Calculated properties

| Compound | Space group | Case | measured | Theory | Remark | Result |
|---|---|---|---|---|---|---|
| (0001) Li24NiZn7P4 surface | P3m1, trigonal | - | - | r2SCAN | on the first side of (0001), next to Li, Ni and Zn | energy of N2's fragments side by side in r2SCAN -1.46 eV |
| CuGa3Te5 | P213 | - | - | r2SCAN+rVV10 | - | volume 29.3 Å³ per atom |
| TiMoC2 | I41/amd | - | - | r2SCAN | - | formation energy -0.50 eV per atom |
| Sr4Ti3GeO12 | P4/mmm, tetragonal | - | - | G0W0 with spin-orbit coupling | - | calculated band gap 3.76 eV |
| silicon(IV) selenide (SiSe2) | P21/c, monoclinic | (100) slab | - | r2SCAN+D4 | - | ionization potential 6.15 eV |
| Hf2MoC3 | C2/m, monoclinic | - | - | r2SCAN | - | net magnetic moment 0.00 μB per atom |
| Ni5Al6 | Immm, orthorhombic | - | - | r2SCAN, from the Fermi surface | - | mean plasma frequency 5.01 eV |
| SrLa2Ge2Si | Cmcm, orthorhombic | - | - | HSE06 | - | calculated band gap 0.00 eV |
| W3Te2Se4 | C2/m, monoclinic | - | - | r2SCAN+rVV10 | - | density 8.89 g/cm³; energy above competing phases 53 meV/atom; cohesive energy 4.95 eV/atom; states at Fermi level 0.19 per eV per atom |
| (0001) Pd4VMo7N6 surface | P-6m2, hexagonal | - | - | r2SCAN | - | adsorption energy of H by r2SCAN -0.37 eV; adsorption energy of S by r2SCAN -1.43 eV; adsorption energy of H less that of S by r2SCAN 1.06 eV |
| chalcopyrite magnesium silicon diphosphide | - | - | band gap = 2.34 eV (chalcopyrite, UV-vis-NIR transmittance) | HSE06 | - | calculated band gap 1.99 eV |
| perovskite YGaO3 | Pnma | - | - | r2SCAN+rVV10 | - | formation energy -3.07 eV per atom |